Q: What does r2SCAN give for Hg3Ni2Te2Cl6 (P-3m1)?
A: The average volume per atom is 27.6 Å^3/atom.

Task: estimate the r2SCAN result for cubic Cs<sub>2</sub>HgSbI<sub>6</sub> (Fm-3m, cubic).
Answer: average volume per atom 45.9 Å^3/atom

Q: What does r2SCAN give for MnCr2S4 (C2/m)?
A: The average volume per atom is 17.4 Å^3/atom.
Experimentally, MnCr2S4 (Fd-3m) has a volume of 18.45 Å³/atom (diffraction).

Task: estimate the r²SCAN+rVV10 result for trigonal LaPtI (P-3m1, trigonal).
Answer: average volume per atom 32.4 Å^3/atom

Q: What does r2SCAN give for tetragonal CrNi<sub>6</sub>Si (P4/mmm, tetragonal)?
A: The average volume per atom is 10.8 Å^3/atom.

Task: estimate the PBE result for trigonal HoCdIO<sub>6</sub> (P-31c, trigonal).
Answer: average volume per atom 13.6 Å^3/atom

Task: estimate the r²SCAN+U result for monoclinic MnFeF<sub>6</sub> (P2<sub>1</sub>/c, monoclinic).
Answer: average volume per atom 12.7 Å^3/atom

Task: estimate the r²SCAN+U result for rhombohedral MnOsF<sub>6</sub> (R-3, rhombohedral).
Answer: average volume per atom 13.5 Å^3/atom

Task: estimate the r2SCAN result for rhombohedral Gd<sub>3</sub>Co<sub>7</sub>B<sub>2</sub> (R-3m, rhombohedral).
Answer: average volume per atom 13.2 Å^3/atom

Task: estimate the r2SCAN result for rhombohedral BaCa(CO<sub>3</sub>)<sub>2</sub> (R-3, rhombohedral).
Answer: average volume per atom 14.2 Å^3/atom
When BaCa(CO3)2 (P21) is measured, the volume is 13.45 Å³/atom (diffraction).

Task: estimate the r²SCAN+rVV10 result for tetragonal Cs<sub>2</sub>AgAuF<sub>6</sub> (P4/mmm, tetragonal).
Answer: average volume per atom 17.6 Å^3/atom

Q: What does PBE give for cubic CsTaF<sub>6</sub> (Fm-3m, cubic)?
A: The average volume per atom is 30.8 Å^3/atom.